Computed values

Calculations on ordered K0.5Na0.5Br in R-3m with PBE yield a mean atomic volume of 32.3 Å^3/atom.
With r²SCAN, we obtain for WMo in Fd-3m a mean atomic volume of 15.8 Å^3/atom.
With r2SCAN+U, we obtain for Sr2CrRhO6 in Cmc2_1 a mean atomic volume of 12.3 Å^3/atom.
Measurements on H6Si2O (P212121) find a volume of 13.08 Å³/atom (diffraction). Calculations on H6Si2O in P2_1 with r2SCAN+D3 yield a mean atomic volume of 11.5 Å^3/atom.